DFT results

AlIn4GaTe3Se3, sheet; PBEsol; enthalpy of formation: -0.39 eV atom⁻¹
YScAl2N4 (space group Cmmm); PBEsol; enthalpy of formation: -1.35 eV atom⁻¹
TiNb2C3 (space group Immm); SevenNet-0 (machine-learned potential); enthalpy of formation: -0.68 eV atom⁻¹
1T-TiTe2; rev-vdW-DF2; enthalpy of formation: -0.72 eV atom⁻¹ [experiment: formation enthalpy = -50.9 kcal/mol]
HfSiO4 (space group Cmmm); LDA (remark: doubtful: it includes the strain energy of another functional's geometry); enthalpy of formation: -3.36 eV atom⁻¹ [experiment: HfSiO4 (I41/amd): formation enthalpy = -2050 kJ/mol (powder, 298 K, drop solution calorimetry)]
Li5Bi (space group R32); SevenNet-l3i5 (machine-learned potential); enthalpy of formation: -0.32 eV atom⁻¹
ordered ZrS0.5SeTe0.5 (space group Pm), two-dimensional crystal, 1-layer slab; MACE-MPA-0 (machine-learned potential) (remark: doubtful: it includes the strain energy of another functional's geometry); enthalpy of formation: -1.27 eV atom⁻¹
Cs2PbCdBr3Cl3 (space group Pmmm); PBEsol; enthalpy of formation: -1.46 eV atom⁻¹
ordered YCI0.75Br0.25, two-dimensional crystal; PBE (remark: doubtful: it includes the strain energy of another functional's geometry); enthalpy of formation: -1.03 eV atom⁻¹
In5P4As (space group Imm2); PBE; enthalpy of formation: -0.25 eV atom⁻¹
ordered PtGe0.5Si0.5 (space group Pmc21); PBE (remark: doubtful: it includes the strain energy of another functional's geometry); enthalpy of formation: -0.50 eV atom⁻¹
PbSe (space group Cmcm), two-dimensional crystal, 1-layer slab; rev-vdW-DF2; enthalpy of formation: -0.40 eV atom⁻¹
TiTaSi2 (space group Immm); PBE; enthalpy of formation: -0.40 eV atom⁻¹
W2Te3S (space group Cm), sheet, 1 layer; r2SCAN+rVV10; enthalpy of formation: -0.21 eV atom⁻¹
ordered CdS0.2Se0.8 (space group Imm2); r2SCAN; enthalpy of formation: -0.77 eV atom⁻¹
gamma-CuBr (space group F-43m); RPBE (remark: doubtful: it includes the strain energy of another functional's geometry); enthalpy of formation: -0.18 eV atom⁻¹ [experiment: formation enthalpy = -105 kJ/mol (cubic)]